Simulation summary

We ran B3LYP on triclinic SnCu₁₂Si₅O₁₈ (P1) and found that its calculated energy gap including spin-orbit interaction is 2.47 eV, its mass density is 4.34 g/cc and its decomposition energy (negative if stable) is 145 meV per atom.

We ran PBEsol on orthorhombic BiNi (Cmcm) and found that its E_form is 0.02 eV atom⁻¹. Experimentally, BiNi (P63/mmc) has a formation enthalpy of -7.4 kJ/mol (298.15 K, solution calorimetry in liquid Bi).